Simulation summary

Task: estimate the PBEsol result for the manganese copper antimonide Mn2Cu9Sb [P4/mmm] (under 1.5 GPa pressure).
Answer: change in volume -1.064 %

Task: estimate the SevenNet-0 (machine-learned potential) result for La4Ni6Pt2SiGe7 [I-42m].
Answer: volume 17.8 Å³ per atom

Task: estimate the HSE06 result for intermetallic TiCu4Cd [F-43m].
Answer: volume 13.9 Å³ per atom

Q: What does SevenNet-l3i5 (machine-learned potential) give for the copper cadmium selenide Cu2CdSe4 [I4_1/a] (remark: doubtful: it relaxed to a cell whose proportions differ from the given one's by over 8%)?
A: The elastic constant C44 is 2.62 GPa, the Poisson's ratio (Hill average) is 0.424, the longitudinal speed of sound in a polycrystal is 3.014 km/s, the transverse speed of sound in a polycrystal is 1.097 km/s and the elastic Debye temperature is 132.3 K.

Q: What does WC give for Ni5In2 [Cccm] (remark: doubtful: it includes the strain energy of another functional's geometry)?
A: The formation energy is -0.07 eV per atom.

Q: What does r²SCAN give for intermetallic Ti3Ni2Zn [P4/mmm]?
A: The formation energy is -0.28 eV per atom.

Task: estimate the vdW-DF2 result for TiNiCuAl [P-3m1] (remark: doubtful: it includes the strain energy of another functional's geometry).
Answer: formation energy -0.36 eV per atom

Q: What does PBEsol give for LaLuAsBi [R3m] (under biaxial strain of +1.5% in the (0001) plane)?
A: The density of states within about 0.2 eV of the Fermi level is 0.175 states/eV per atom, the mean Fermi velocity is 5.707 10⁵ m/s, the energy relative to the unstrained cell is 3.405 meV/atom and the mean in-plane stress, positive in tension is 1.344 GPa.

Task: estimate the MACE-MPA-0+D3(BJ) (machine-learned potential) result for the copper vanadium oxide CuV2O6 [P-1] ([001] axis strained uniaxially by -1%).
Answer: energy relative to the unstrained cell 0.229 meV/atom and uniaxial stress, positive in tension -0.593 GPa

Q: What does SevenNet-0 (machine-learned potential) give for intermetallic Zr5Ni3 [P4/mmm]?
A: The formation energy is -0.25 eV per atom.

Task: estimate the PET-OMat-S (machine-learned potential) result for the zirconium nickel germanide ZrNiGe2 [P4/nmm].
Answer: volume 16.3 Å³ per atom

Task: estimate the SevenNet-0 (machine-learned potential) result for Ce2S2Cl5 [Cmmm] (remark: without LO-TO splitting).
Answer: highest zone-center phonon 268 cm⁻¹

Task: estimate the WC result for Mg2Ni10As3P [C2] (under biaxial strain of -1.5% in the (010) plane).
Answer: calculated band gap 0.00 eV

Q: What does OFR2 give for MnS6F2 [C2/m] (-3.6% biaxial (010) strain at constant perpendicular cell length)?
A: The calculated band gap is 0.94 eV.

Q: What does r²SCAN give for orthorhombic RhGe?
A: The density of states within about 0.2 eV of the Fermi level is 0.455 states/eV per atom.

Q: What does PBEsol give for Bi3SbSe3 [P2_1/m] (remark: doubtful)?
A: The electron effective mass is 0.09 electron masses.

Task: estimate the MACE-MPA-0 (machine-learned potential) result for La2FeAlO6 [C2/m] (+1% biaxial strain in the (001) plane).
Answer: volume 12.0 Å³ per atom

Q: What does PET-MAD-S 1.6 (machine-learned potential) give for Mg5S3Se2 [Immm] (remark: without LO-TO splitting)?
A: The highest zone-center phonon is 340 cm⁻¹.

Q: What does PET-OMat-S (machine-learned potential) give for the lutetium indium bismuth telluride LuIn2BiTe4 [P2/m] (keeping the LaIn2BiTe4 lattice)?
A: The bulk modulus is 21 GPa.

Task: estimate the HSE06 result for AlB2-type WB2.
Answer: elastic constant C13 272.0 GPa, elastic constant C33 417.8 GPa, elastic constant C44 154.7 GPa, Poisson's ratio (Hill average) 0.285, longitudinal speed of sound in a polycrystal 6.649 km/s and transverse speed of sound in a polycrystal 3.647 km/s

Q: What does PBEsol give for the magnesium manganese carbide MgMn2C [R3m]?
A: The bulk modulus is 93 GPa.

Q: What does r²SCAN give for HgMn6Te7 [I-4m2]?
A: The volume is 32.8 Å³ per atom.

Task: estimate the PBEsol result for Fe4CoNi15 [P4/mmm] (-3% uniaxial strain along [110]).
Answer: volume 10.4 Å³ per atom

Q: What does AK13 give for CdI2-type SiS2 [P-3m1] (shear strain of +6.75% between the [0001] and [1-100] directions)?
A: The calculated band gap is 2.30 eV.

Task: estimate the PBEsol result for intermetallic MnRu2In3 [P4/mmm].
Answer: formation energy 0.12 eV per atom

Task: estimate the PBEsol result for intermetallic Sc4Co2Sn5 [C2/m] (remark: without LO-TO splitting).
Answer: highest zone-center phonon 277 cm⁻¹

Task: estimate the r²SCAN result for intermetallic Ru6Cu2IrCo6 [Cm] ([001] axis strained uniaxially by +0.8%) (remark: not the ground state).
Answer: volume 12.7 Å³ per atom

Task: estimate the r²SCAN result for MnPt7 [I4/mmm].
Answer: magnetic moment 0.67 μB per atom

Experiment gives unstrained CrSi2 (P6422) a highest zone-centre phonon of 456 cm⁻¹ (single crystal, 295 K, circularly polarised Raman).
Q: What does r²SCAN give for C40 CrSi2 [P6222] (-0.5% uniaxial strain along [0001]) (remark: without LO-TO splitting)?
A: The highest zone-center phonon is 495 cm⁻¹.

Task: estimate the PBEsol result for intermetallic Fe3Mn2Pt4Au3 [P2/m].
Answer: volume 14.4 Å³ per atom

Task: estimate the r²SCAN result for intermetallic HfCoPdIn [P-43m] (remark: doubtful: it includes the strain energy of another functional's geometry).
Answer: formation energy -0.53 eV per atom

Task: estimate the SCAN result for NaGaSbH [P6_3mc] (remark: doubtful: it includes the strain energy of another functional's geometry).
Answer: formation energy -0.28 eV per atom